Calculated properties

rhombohedral SrPtZn2 (R-3m, #166) was studied in PET-OMat-S (machine-learned potential), where its arithmetic mean of the Voigt and Reuss shear moduli equals 20.81 GPa, its E_Hill equals 55.75 GPa, its stiffness matrix element C11 equals 130.2 GPa, its stiffness matrix element C12 equals 69.16 GPa, its stiffness matrix element C13 equals 23.52 GPa and its stiffness matrix element C33 equals 72.36 GPa.

trigonal CuNiIn3 (P3m1, #156) was studied in PET-OMat-S (machine-learned potential), where its B_0 equals 75 GPa.

tetragonal Ba2ZnTe2F2 (P-4m2, #115) (under +3.38% shear between [001] and [100]) was studied in r²SCAN, where its calculated band-gap energy equals 1.95 eV.

In experiments on unstrained VPt3 (Pm-3m), the saturation moment per atom is 0.025 μB (4.2 K, high-field magnetization to 150 kOe). Cu3Au-type VPt3 (+3% strain applied along the [001] axis) was studied in GAM, where its net spin moment equals 0.32 μB/atom.

Within GGA-PBEsol, monoclinic CaCoS2O8 (C2/m, #12) is found to have a maximum local spin moment of 2.543 Bohr magnetons.

Within rVV10, trigonal Sn3Se4Te2 (P3m1, #156) (pressure: 1 GPa) (remark: doubtful: it relaxed to a cell whose proportions differ from the given one's by over 8%; without LO-TO splitting) is found to have a highest Γ-point phonon frequency of 182 cm⁻¹.

trigonal CaCd7O8 (P3m1, #156) was studied in vdW-DF3-opt2, where its volume per atom equals 16.6 Å^3/atom.

tetragonal SrAuSF (P4/nmm, #129) was studied in optB88-vdW, where its lowest q = 0 optical phonon frequency ν_opt (minus sign if imaginary) equals -118.9 cm⁻¹.

monoclinic Ir2Hg5 (C2/m, #12) was studied in GGA-PBEsol (remark: without LO-TO splitting), where its highest Γ-point phonon frequency equals 179 cm⁻¹.

AlB3N4 (Cm) was studied in HSE, where its calculated band-gap energy equals 3.88 eV.

When unstrained BiVO4 (I41/amd) is measured, the volume is 14.63 Å³/atom (diffraction). Within r²SCAN, zircon-type bismuth vanadate ((001)-plane biaxial strain: -0.8%) is found to have a volume per atom of 14.2 Å^3/atom.

Within r²SCAN, cubic RuCu2Ag (F-43m, #216) (remark: without LO-TO splitting) is found to have a highest Γ-point phonon frequency of 207 cm⁻¹.

Within PET-OMAD-S (machine-learned potential), orthorhombic IrAsTe (Pmn21, #31) (remark: without LO-TO splitting) is found to have a highest Γ-point phonon frequency of 261 cm⁻¹.

Within DFT-LDA, palmierite-type Ba3Nb2O8 (R-3m) is found to have a calculated E_g^dir of 4.535 eV.

Within GGA-PBEsol, tetragonal CeTaSbO (P4/nmm, #129) is found to have a net spin moment of 0.16 μB/atom.

Within PBEsol on HSE06 bands + SOC, HfZrS4 (P-3m1) (+0.75% biaxial strain in the (0001) plane) is found to have an electron mobility averaged over all directions at 300 K of 16.26 cm²/(V s), a mean mobility of electrons parallel to the strained plane at T = 300 K of 23.18 cm²/(V s), an out-of-plane electron mobility at 300 K under in-plane strain of 2.425 cm²/(V s), a directionally averaged hole mobility at 300 K of 23.17 cm²/(V s), an average hole mobility in the strained plane at 300 K of 9.650 cm²/(V s) and a p-type carrier mobility at 300 K, perpendicular to the plane of applied strain of 50.21 cm²/(V s).